DFT results

wurtzite cadmium(II) telluride (P63mc, No. 186) / PBEsol / theoretical smallest direct gap: 0.503 eV [measured: CdTe (P63mc): band gap 1.47 eV (film, UV-Vis absorption)]
trigonal lutetium sesquioxide (P-3m1, No. 164), using the La2O3 cell parameters / r2SCANh / theoretical smallest direct gap: 4.101 eV [measured: unstrained Lu2O3 (Ia-3): band gap 5.5 eV]
trigonal LaTiBiO6 (P312, No. 149) / r²SCAN / theoretical smallest direct gap: 2.156 eV
rhombohedral ordered Ge1.5Si1.5N4 (R3, No. 146) / PBEsol / theoretical smallest direct gap: 3.109 eV
orthorhombic ordered LaCl1.5I1.5 (Amm2, No. 38), -1.5% axial strain in the [100] direction / HSEsol / theoretical smallest direct gap: 2.672 eV
tetragonal YIn2AlN4 (I4/mmm, No. 139), under 2 GPa pressure / HSE03 / theoretical smallest direct gap: 1.476 eV
anti-K2NiF4-type Ba4Sb2O / HSE06@PBE / theoretical smallest direct gap: 1.142 eV
trigonal InBN2 (P3m1, No. 156), under 4 GPa pressure / GW (G0W0 from PBE) / theoretical smallest direct gap: 1.562 eV
GeSnBr4 (P4/nmm) / HSE06@PBE / theoretical smallest direct gap: 1.961 eV
tetragonal lithium aluminium oxide (I4/mmm, No. 139), under 8 GPa pressure / HSE06 / theoretical smallest direct gap: 4.712 eV
monoclinic Sn2SiGe3N8 (Cm, No. 8) / HSE06@PBE / theoretical smallest direct gap: 2.336 eV
W2MoO9 (Cmmm), +2% uniaxial strain along [010] / HSE06@PBE / theoretical smallest direct gap: 2.549 eV